smithsonite (zinc carbonate) by r2SCAN+rVV10 -> compression modulus 142 GPa [lab value: bulk modulus = 124 GPa]
spinel ZnCr2S4 (Fd-3m) by DFT-r2SCAN -> Cr spin magnetic moment ms 2.77 μ_B
hexagonal close-packed zinc by HSEsol -> isotropic shear modulus 50.9 GPa, isotropic Young's modulus 125 GPa, isotropic Poisson's ratio 0.229, C11 213 GPa, C12 45.6 GPa, C13 50.4 GPa [lab value: shear modulus = 36 GPa (hcp, polycrystal), Young's modulus = 94 GPa (polycrystal, isotropic), Poisson's ratio = 0.25 (hcp), C11 = 164 GPa (hexagonal, single crystal), C12 = 34.2 GPa (single crystal, 298 K, adiabatic), C13 = 53 GPa (single crystal, 300 K)]
stibnite antimony sulfide by BLYP (remark: it relaxed far from the starting structure) -> highest zone-centre mode frequency (LO/TO splitting included) 329 1/cm
tellurantimony (antimony(III) telluride) by r2SCAN+rVV10, harmonic (remark: without LO-TO splitting) -> highest phonon wavenumber at q = 0 (without LO–TO splitting) 173 1/cm [lab value: highest zone-centre phonon = 165 cm⁻¹ (rhombohedral, Raman spectroscopy)]
orthorhombic perovskite neodymium gallate by DFT-PBEsol -> longitudinal velocity of sound 6.20 km s⁻¹, transverse acoustic velocity 3.30 km s⁻¹, Debye characteristic temperature 485 K [lab value: Debye temperature = 514.2 K (77 K, from elastic constants, ultrasonic elastic constants)]
Pb₅S₂I₆ (C2/m, #12) by HSE06+D3 -> lattice parameter a 14.090 Å, unit cell dimension b 4.393 Å, lattice parameter c 14.404 Å, interaxial angle β 97.79 ° [lab value: a = 14.338, b = 4.437, c = 14.552 Å (single crystal, single-crystal X-ray diffraction, on the paper's own axes)]
alpha-tin monoselenide (Pnma, #62), structure relaxed with r2SCAN+rVV10 by AFQMC -> cohesive energy E_coh 3.50 eV per atom [lab value: cohesive energy = 619 kJ/mol (heats of formation)]
thortveitite-type manganese(II) pyrophosphate by PBE+U -> Mn spin magnetic moment ms 4.27 μ_B
SnCoTi (F4̄3m, #216) by DFT-PBEsol -> lattice parameter a 5.873 Å [lab value: a = 6.009 Å (diffraction)]
portlandite slaked lime by DFT-r2SCAN -> cohesive energy E_coh 4.49 eV per atom [lab value: cohesive energy = 2097.9 kJ/mol (298.15 K, enthalpy of atomisation at 298 K)]
BiNbO4 (Pnna) by revPBE+D3 -> electronic part of the relative permittivity (εel) 6.07
diamond cubic Si (Fd-3m) by DFT-PBEsol (remark: of the electrons alone, at long wavelengths) -> real part of the refractive index 3.65, linear birefringence 0.000 [lab value: refractive index = 3.48 (at 1550 nm)]
titanium(III) oxychloride (Pmmn, #59) by PBE+D3 -> lattice parameter a 3.224 Å, unit cell dimension b 3.983 Å, lattice parameter c 7.473 Å [lab value: a = 3.789 Å (orthorhombic layered, 293 K, powder x-ray diffraction, on the paper's own axes)]
KZn₄B₃O₉ (P2/c, #13) by rev-vdW-DF2 -> formation energy from the elements -2.05 eV per atom
ZnIn2Te4 (I-4) by PBE0 -> lattice parameter a 6.208 Å, lattice parameter c 12.471 Å [lab value: a = 6.122, c = 12.24 Å (defect chalcopyrite, 298 K)]
lutetium monosilicide (Cmcm, #63) by LAK -> volume per atom 20.1 A^3/atom
AuYGe (P6₃mc, #186) by BLYP -> formation energy from the elements -0.82 eV per atom
eitelite Na₂MgC₂O₆ by r2SCAN0 -> compression modulus 79 GPa [lab value: bulk modulus = 71.1 GPa (single crystal, synchrotron single-crystal XRD in a diamond-anvil cell to 13.7 GPa)]
Ag2WO4 (Pnn2) by HSE06, corrected for spin-orbit coupling -> theoretical E_gap 3.32 eV [lab value: optical gap = 3.22 eV (at an unstated temperature, on a commercial sample)]
manganese distannide (I4/mcm, #140) by r2SCANh -> Mn spin magnetic moment ms 3.89 μ_B [lab value: ordered moment = 2.36 μB (CuAl2 (C16) type, for Mn, 77 K, neutron diffraction)]
calcium stannate (Pnma, #62) by vdW-DF-cx -> isotropic shear modulus 81.4 GPa, isotropic Young's modulus 208 GPa, isotropic Poisson's ratio 0.276, C11 284 GPa, C12 95.3 GPa, C13 114 GPa [lab value: shear modulus = 89.3 GPa (powder, ultrasonic interferometry)]
hedenbergite (FeCaSi₂O₆) by r2SCANh -> Fe spin magnetic moment ms 3.48 μ_B
rock-salt NaF (Fm-3m) by MS2 -> longitudinal velocity of sound 5.80 km s⁻¹, transverse acoustic velocity 3.43 km s⁻¹, Debye characteristic temperature 489 K [lab value: longitudinal speed of sound = 5.66 km/s (cubic, single crystal, 298 K), transverse speed of sound = 3.323 km/s (NaCl structure, polycrystal, derived from elastic constants and density, VRH average), Debye temperature = 491 K]